{"compound": "WC-type tantalum mononitride (11-20) surface", "system": "8.8 Å film", "method": "r²SCAN", "WF [eV]": 4.58, "experiment": "TaN (phase not stated): work function = 4.3 eV (film, approximate, gate metal)"}
{"compound": "D019 trititanium aluminide", "system": "neutral Al vacancy defect, 24-atom cell, Al-rich", "method": "GGA-PBEsol", "formation energy [eV]": 3.91}
{"compound": "La-Cu-Sn compound LaCu2Sn2", "space_group": "P4/nmm", "system": "(100) facet, 6.8 Å film", "method": "r²SCAN", "remark": "doubtful: it includes the strain energy of another functional's geometry", "surface energy γ [J/m²]": 1.06}
{"compound": "Fe-Pt-Ni compound Fe3PtNi2", "space_group": "Cmmm", "system": "(100) facet, 7.3 Å film", "method": "DFT-LDA", "WF [eV]": 4.62}
{"compound": "WMoSe3Te", "space_group": "P3m1", "method": "GGA-PBE", "calculated E_gap (HOMO-LUMO) [eV]": 0.171}
{"compound": "sulvanite-type copper tantalum sulfide", "system": "Cd-for-Cu substitution, 1 in 12", "method": "GGA-PBEsol", "calculated maximum gap around the Fermi energy [eV]": 1.666, "calculated E_gap (HOMO-LUMO) [eV]": 0.000, "experiment": "undoped Cu3TaS4 (sulvanite, P-43m): band gap = 2.75 eV"}
{"compound": "titanium molybdenum cobalt silicide (TiMoCo2Si2)", "space_group": "Pmn21", "system": "(100) facet, 7.2 Å film", "method": "GGA-PBE", "mean nearest-neighbour distance [Å]": 2.330, "slab thickness between the outermost nuclei [Å]": 5.758, "smallest interatomic separation [Å]": 2.218}
{"compound": "molybdenum tungsten oxide (MoWO6)", "space_group": "P4mm", "method": "HSE06@PBE", "calculated band-gap energy [eV]": 1.78}
{"compound": "Pt2STe", "space_group": "R3m", "system": "sheet, 3 layers", "method": "PBE+D3(BJ)", "mean nearest-neighbour distance [Å]": 2.467, "out-of-plane distance between the outermost atoms [Å]": 16.80, "average spacing between neighboring layers [Å]": 6.436}
{"compound": "Sn2CdMnCu4S8", "space_group": "Amm2", "method": "HSE", "magnetic moment [μB per atom]": 0.31}
{"compound": "Pa-Pt compound PaPt3", "space_group": "P63/mmc", "system": "(0001) facet, 10.1 Å film", "method": "MACE-MPA-0 (machine-learned potential)", "surface energy γ [J/m²]": 1.27}
{"compound": "yttrium lutetium vanadium oxide (YLuV2O8)", "space_group": "I-4", "method": "SevenNet-l3i5 (machine-learned potential)", "cell volume per atom [Å³/atom]": 11.9}
{"compound": "indium gallium sulfide (InGaS2)", "space_group": "R3m", "system": "neutral Ga on the In site, 28-atom cell, from the pure elements", "method": "r²SCAN", "remark": "doubtful: it includes the strain energy of another functional's geometry", "formation energy [eV]": -0.33}
{"compound": "aluminum indium scandium nitride (AlInSc3N5)", "space_group": "Imm2", "method": "GGA-PBEsol", "cell volume per atom [Å³/atom]": 11.0}
{"compound": "rutile hafnium dioxide", "method": "r²SCAN", "cell volume per atom [Å³/atom]": 12.4, "experiment": "HfO2 (P21/c): volume = 11.53 Å³/atom (diffraction)"}
{"compound": "B1 lead(II) telluride (110) surface", "system": "9.3 Å film", "method": "WC", "remark": "doubtful: it includes the strain energy of another functional's geometry", "surface energy γ [J/m²]": 0.32}